We ran PBE on cubic strontium titanate (-1.5% isotropic strain within the (111) plane) and found that its electron band mass is 0.55 m_e. Experiment gives SrTiO3 (Pm-3m) an electron mass of 1.5 mₑ (a cyclotron mass, at a low temperature, by quantum oscillations, on electron-doped single crystals). When Zn2CdTe3 (C222, No. 21) is calculated with PBEsol (remark: doubtful: the gap is so narrow that the bands may be inverted), the electron band mass is 0.05 m_e. We ran PBE on MgSeO (R3) and found that its electron band mass is 0.86 m_e. We ran PBE on Li2BiNbO6 (R3) and found that its electron band mass is 0.78 m_e. We ran r²SCAN on BiAg3S3 (R3c, No. 161) and found that its electron band mass is 0.44 m_e. We ran rev-vdW-DF2 on ZnSn3O4 (R3m, No. 160) (P = 0.5 GPa) and found that its electron band mass is 0.64 m_e. When Mo3WSe3Te5 (P3m1, No. 156) is calculated with rev-vdW-DF2, the electron band mass is 0.68 m_e. We ran LDA on MoWSe3Te (P3m1, No. 156) (biaxially strained by -3.6% in the (0001) plane, cell otherwise fixed) and found that its electron band mass is 0.51 m_e. We ran PBEsol on GeSiN2O (P21) and found that its electron band mass is 0.42 m_e. We ran LDA on 2H-tungsten diselenide and found that its electron band mass is 0.43 m_e. When TiSiC2 (P3m1, No. 156) (-1.2% isotropic strain within the (0001) plane) is calculated with RPBE (remark: doubtful), the electron band mass is 0.34 m_e. We ran PBE+D3(BJ) on CdSSe4 (Pmn21, No. 31) and found that its electron band mass is 0.89 m_e.